First-principles data

We ran DFT-PBEsol on Co2NbGe2 (space group P4/mbm) and found that its elastic constant C44 is 58.88 GPa, its Poisson's ratio (Hill average) is 0.317, its longitudinal speed of sound in a polycrystal is 5.920 km/s, its transverse speed of sound in a polycrystal is 3.065 km/s and its elastic Debye temperature is 435.1 K. When C5H13Cl3N2Zn (space group P2_1) (at p = 2 GPa) is calculated with HSE06+D3, the volume is 10 Å³/atom. Experiment gives C5H13Cl3N2Zn (P21) at ambient pressure a volume of 11.21 Å³/atom (293 K, diffraction). When Fe2Ni7 (space group P-62m) (+1.2% equibiaxial strain in (10-10)) is calculated with DFT-r2SCAN, the volume is 11 Å³/atom. When HfWTi2Si4 (space group Pmm2) (at p = 12 GPa) is calculated with DFT-PBEsol, the density of states within about 0.2 eV of the Fermi level is 0.432 states/eV per atom. When ZrOsCoGa (space group F-43m) (constrained to the ZrFeCoGa lattice) is calculated with DFT (LDA), the density of states within about 0.2 eV of the Fermi level is 0.214 states/eV per atom, the mean Fermi velocity is 2.936 10⁵ m/s and the largest spin moment on one atom is 0.000 μB. We ran MVS on ordered Tl2Cd0.5Hg0.5SiSe4 (space group P-42m) (constrained to the Tl4CdHgSi2Te8 lattice) (remark: doubtful) and found that its extinction coefficient at 589 nm is 0.177. When Ca3LaNP2 (space group Immm) is calculated with r²SCAN+rVV10, the mean electron effective mass is 0.35 m_e. When PbZnTe2 (space group R3m) is calculated with GW (G₀W₀@r²SCAN), the computed band gap is 1.2 eV. We ran DFT-PBEsol on V3Re4Si (space group Pmmm) and found that its volume is 13 Å³/atom. We ran r²SCAN+D3(BJ) on C10H10F6IN2P (space group C2/m) and found that its volume is 12 Å³/atom. As measured, C10H10F6IN2P (C2/m) has a volume of 12.51 Å³/atom (240 K, diffraction). We ran HSE06+D3 on C5N4 (space group R3c) ([1-100], [11-20] shear strain component = +6.75%) and found that its computed smallest direct gap is 7.567 eV, its energy relative to the unstrained cell is 1.596 meV/atom and its shear stress is 0.476 GPa. When Sc2CrIr9 (space group P4/mmm) is calculated with DFT-r2SCAN, the computed band gap is 0.0 eV. We ran DFT-PBEsol on Sc2SbS (space group R-3m) (remark: without LO-TO splitting) and found that its highest zone-center phonon frequency is 309 cm-1. When Hg3TeSe2 (space group Cmc2_1) is calculated with PET-OMat-S (machine-learned potential), the formation energy is -0.2 eV/atom. We ran DFT-PBEsol on KTlAu2I4 (space group I222) (-3.6% equibiaxial strain in (010)) and found that its volume is 35 Å³/atom. When Sr2LuInTe4 (space group P2/m) (at p = 1 GPa) is calculated with DFT-r2SCAN, the volume is 34 Å³/atom. When BaGe2 (space group P-3m1) is calculated with DFT-r2SCAN, the density is 5.606 g/cm³, the mean distance to the nearest neighbour is 2.849 Å, the lattice constant a is 4.244 Å, the lattice constant c is 5.368 Å and the mean distance from the Ge site to its 3 nearest neighbours is 2.620 Å. In the lab, BaGe2 (orthorhombic BaSi2 type, Pnma) shows a density of 5.14 g/cm³. We ran MACE-MPA-0 (machine-learned potential) on La3Se2S (space group Immm) and found that its shear modulus (Hill average) is 34.47 GPa, its Young's modulus (Hill average) is 89.08 GPa, its Poisson's ratio (Hill average) is 0.292, its longitudinal speed of sound in a polycrystal is 4.373 km/s, its transverse speed of sound in a polycrystal is 2.369 km/s and its elastic Debye temperature is 261.3 K. We ran DFT-r2SCAN on Mo3Al4 (space group I4/mmm) and found that its bulk modulus is 165 GPa. When CmSe2 (space group P4/nmm) is calculated with DFT-PBEsol, the computed band gap is 0.0 eV. When ordered CdS0.75Te0.25 (space group Cmmm) is calculated with PET-MAD-S 1.6 (machine-learned potential), the shear modulus (Hill average) is 30.17 GPa, the Young's modulus (Hill average) is 79.17 GPa, the Poisson's ratio (Hill average) is 0.312, the longitudinal speed of sound in a polycrystal is 4.179 km/s, the transverse speed of sound in a polycrystal is 2.185 km/s and the elastic Debye temperature is 259.2 K. When Cr3C2 (space group Cmcm) (+1% biaxial strain in the (001) plane) is calculated with DFT-r2SCAN, the lattice constant a is 2.840 Å, the lattice constant b is 9.263 Å, the lattice constant c is 6.785 Å, the density is 6.699 g/cm³, the mean distance to the nearest neighbour is 1.960 Å and the shortest distance from Cr to its first shell of neighbours is 1.936 Å. In experiments on unstrained Cr3C2 (orthorhombic, Pnma), the density is 6.6 g/cm³. We ran r²SCAN+D3(BJ) on ordered BiSe1.75S0.25 (space group Cm) (uniaxial strain ∥ [010]: -2.4%) and found that its lattice constant a is 16.81 Å, its lattice constant b is 4.043 Å, its lattice constant c is 12.09 Å, its density is 7.264 g/cm³, its mean distance to the nearest neighbour is 2.588 Å and its shortest distance from Se to its first shell of neighbours is 2.351 Å. We ran DFT-PBEsol on CoGa2Al6 (space group P-62m) and found that its elastic constant C33 is 97.79 GPa, its elastic constant C44 is 44.50 GPa, its Poisson's ratio (Hill average) is 0.284, its longitudinal speed of sound in a polycrystal is 5.898 km/s, its transverse speed of sound in a polycrystal is 3.238 km/s and its elastic Debye temperature is 430.2 K. When SnGe2STe2 (space group P-3m1) (at p = 1 GPa) is calculated with DFT-r2SCAN (remark: doubtful), the density of states within about 0.2 eV of the Fermi level is 0.048 states/eV per atom. When ordered HgGe0.5Si0.5As2 (space group Fmm2) is calculated with DFT-HSE06 (remark: doubtful: it includes the strain energy of another functional's geometry), the formation energy is 0.0 eV/atom. When TlPbBr3 (space group Pnma) is calculated with SCAN+rVV10 (remark: doubtful: it includes the strain energy of another functional's geometry), the formation energy is -1.1 eV/atom. When V2Si (space group I4/mmm) is calculated with PET-OMat-S (machine-learned potential), the formation energy is -0.4 eV/atom. We ran rev-vdW-DF2 on Ga2B2N3As (space group Imm2) (constrained to the Al2B2N3As lattice) and found that its hole mass (harmonic mean over directions) is 0.543 m_e. We ran MACE-MPA-0+D3(BJ) (machine-learned potential) on C2H6Hg2O6S2 (space group C2/c) (at 6 GPa) (remark: without LO-TO splitting) and found that its highest zone-center phonon frequency is 3134 cm-1. We ran DFT-HSE06 on BaNb2O6 (space group Pmma) and found that its onset of strong absorption (10 per μm) is 4.174 eV, its reflectance at 589 nm is 15.12 %, its refractive index at 589 nm is 2.272, its extinction coefficient at 589 nm is 0.000, its refractive index at 193 nm is 2.266 and its extinction coefficient at 193 nm is 1.567. We ran PET-MAD-S 1.6 (machine-learned potential) on Sr2HfZrSb4 (space group P2/m) and found that its lowest optical phonon at the zone centre (negative if imaginary) is 21.85 cm⁻¹.